First-principles data

Q: What does PET-OMat-S (machine-learned potential) give for molybdenum tetraboride (Immm)?
A: The average volume per atom is 8.6 A^3/atom.

Task: estimate the r2SCAN meta-GGA result for Cu<sub>2</sub>NiTi (P2<sub>1</sub>/m) (+0.5% equibiaxial strain in (001)).
Answer: average volume per atom 12.4 A^3/atom

Q: What does MACE-MPA-0 (machine-learned potential) give for MnV<sub>4</sub> (R-3m)?
A: The average volume per atom is 12.8 A^3/atom.

Q: What does SCAN+rVV10 give for wurtzite gallium phosphide (P6<sub>3</sub>mc)?
A: The average volume per atom is 20.1 A^3/atom.
Measurements on GaP (F-43m) find a volume of 20.24 Å³/atom (diffraction).

Task: estimate the CHGNet 0.3.0 (machine-learned potential) result for Mg<sub>6</sub>Pb<sub>2</sub>SSe<sub>4</sub>Te<sub>3</sub> (Fmm2) (-2% equibiaxial strain in (001)).
Answer: average volume per atom 31.5 A^3/atom

Q: What does MACE-MPA-0 (machine-learned potential) give for NiCo6Pt (P-6m2)?
A: The average volume per atom is 11.6 A^3/atom.

Task: estimate the PET-OMat-S (machine-learned potential) result for PtPd2Au (P4/mmm) (+3% biaxial strain in the (001) plane).
Answer: average volume per atom 16.1 A^3/atom

Q: What does PET-OMat-S (machine-learned potential) give for ZrIr2Co (P4/mmm)?
A: The average volume per atom is 14.9 A^3/atom.